Computed values

formula & symmetry & experiment & functional & theoretical electronic band gap [eV] \\
\hline
orthorhombic Bi$_2$O$_5$Te & No. 39 & band gap 3.21 eV & hybrid DFT (HSE06) & 3.61 \\
orthorhombic TcThGe$_2$ & No. 62 & - & r²SCAN+rVV10 & 0.00 \\